DFT results

Measurements on In2Ge2O7 (C2/m) find a volume of 12.73 Å³/atom (300 K, diffraction). According to DFT (r2SCAN), thortveitite-type In<sub>2</sub>Ge<sub>2</sub>O<sub>7</sub> (space group C2/m) has an average volume per atom of 13.0 Å3/atom. As measured, GeO2 (P3221) has a volume of 13.54 Å³/atom (298 K, diffraction). At the hybrid DFT (HSE06) level, α-quartz GeO2 (space group P3221) shows an average volume per atom of 14.1 Å3/atom. According to r²SCANh, orthorhombic MgHg<sub>2</sub>Te<sub>3</sub> (space group Imm2) has an average volume per atom of 34.6 Å3/atom. At the DFT (r2SCAN) level, trigonal LaRuSbO<sub>6</sub> (space group P312) shows an average volume per atom of 13.9 Å3/atom. At the hybrid DFT (HSE06) level, trigonal GaAl<sub>2</sub>P<sub>3</sub> (space group P3m1) shows an average volume per atom of 20.5 Å3/atom. As measured, FeC3O3S (P-1) has a volume of 17.12 Å³/atom (180 K, diffraction). At the DFT (r2SCAN) level, FeC3O3S (space group P-1) shows an average volume per atom of 17.6 Å3/atom. At the hybrid DFT (HSE06) level, monoclinic In<sub>2</sub>Ti<sub>2</sub>O<sub>7</sub> (space group C2/m) shows an average volume per atom of 13.6 Å3/atom. At the DFT (r2SCAN) level, rhombohedral Y<sub>2</sub>TiAl<sub>3</sub> (space group R-3m) shows an average volume per atom of 21.0 Å3/atom. At the DFT (r2SCAN) level, orthorhombic MgCdSeS (space group Pna2<sub>1</sub>) shows an average volume per atom of 25.7 Å3/atom. As measured, PbCu6O2(SeO3)2Cl5 (C2/m) has a volume of 17.23 Å³/atom (293 K, diffraction). At the r²SCAN+U level, PbCu6O2(SeO3)2Cl5 (space group C2/m) shows an average volume per atom of 17.5 Å3/atom. At the DFT (r2SCAN) level, Sr3Al2Sn4 (space group C2/m) shows an average volume per atom of 29.7 Å3/atom. According to revTPSS, orthorhombic Ta<sub>2</sub>NiRh<sub>5</sub> (space group Pbam) has an average volume per atom of 13.9 Å3/atom. At the DFT (r2SCAN) level, cubic Cr<sub>4</sub>GeS<sub>8</sub> (space group F-43m) shows an average volume per atom of 18.5 Å3/atom. According to r²SCAN+rVV10, TlRhTe2 (space group P-3m1) has an average volume per atom of 26.9 Å3/atom. According to r²SCAN+U, scheelite-type LiGdMo<sub>2</sub>O<sub>8</sub> (space group I-4) has an average volume per atom of 12.4 Å3/atom. According to r²SCAN+rVV10, orthorhombic Ca<sub>4</sub>GaSn<sub>3</sub> (space group Pmm2) has an average volume per atom of 29.0 Å3/atom.